Computed values

formula	symmetry	method	result	experimental value
tetragonal NaAlGe	No. 129	revTPSS	length of lattice vector a 4.133 Å; lattice constant c 7.407 Å	a = 4.163, c = 7.415 Å (anti-PbFCl type, tetragonal, XRD)
orthorhombic Ba2SmInSe5	No. 36	vdW-DF2	length of lattice vector a 4.435 Å; b lattice parameter 19.728 Å; lattice constant c 13.782 Å	a = 4.287, b = 18.805, c = 13.25 Å (153 K, diffraction, on the paper's own axes)